DFT results

Within r2SCAN meta-GGA, MgSnTe2 (P4/nmm) (remark: doubtful) is found to have a refractive index at 589 nm of 3.412.
Within r2SCAN meta-GGA, In3Ga4SbAs6 (Cm) (-1% equibiaxial strain in (001)) is found to have a strain energy Es of 2.265 meV/atom and a mean in-plane stress (negative in compression) of -1.355 GPa.
ZrTiSnS6 (P3m1) was studied in AK13, where its hole effective mass (harmonic mean over directions) equals 1.503 m_e.
ScC2 (C2/c) was studied in PET-OMat-S (machine-learned potential), where its E_f equals -0.21 eV per atom.
Within DFT (PBEsol), Rb2BaZn2S4 (C2/m) is found to have a wavenumber of the lowest-lying optical phonon at the Brillouin zone centre (negative if imaginary) of 45.91 cm-1.
Within PET-MAD-S 1.6 (machine-learned potential), SrBiF5 (Immm) is found to have a wavenumber of the lowest-lying optical phonon at the Brillouin zone centre (negative if imaginary) of -117.1 cm-1.
MnMoP2 (P63/mmc) was studied in PET-OMat-S (machine-learned potential), where its C44 equals 170.4 GPa, its isotropic Poisson ratio (VRH) equals 0.235, its aggregate compressional wave velocity VP equals 6.904 km s⁻¹, its isotropic aggregate VS equals 4.065 km s⁻¹ and its Debye temperature from elastic constants equals 562.6 K.
CuCoSn4 (I422) was studied in PBEsol+SOC, where its density of states N(E) averaged over approximately EF ± 0.2 eV equals 0.589 states/eV per atom.
Hf2Rh2GaAl (P-6m2) was studied in optPBE-vdW, where its density of states N(E) averaged over approximately EF ± 0.2 eV equals 0.714 states/eV per atom.
Within DFT-LDA, AuSn (P6/mmm) (remark: doubtful: it relaxed to a cell whose proportions differ from the given one's by over 8%) is found to have a density of states N(E) averaged over approximately EF ± 0.2 eV of 0.468 states/eV per atom.
Within r2SCAN meta-GGA, HfZr3Ni2Ge2Si2 (Cm) (under an applied pressure of 5 GPa) is found to have a distance from zirconium to the furthest atom in its first coordination sphere of 3.400 Å and a ΔV/V0 of -2.894 %.
AsS (P-3m1) was studied in rVV10, where its mean atomic volume equals 21.7 A^3/atom. When AsS (P21/c) is measured, the volume is 24.99 Å³/atom (293 K, diffraction).